How well do first-principles methods describe CuCdCl4·4H2O (P-1)?

### Volume
| source | value | notes |
|---|---|---|
| r2SCAN+rVV10 | 12.26 Å³/atom | calculated |
| r2SCAN+U+rVV10 | 12.24 Å³/atom | calculated |
| measured | 12.84 Å³/atom | 299 K, diffraction |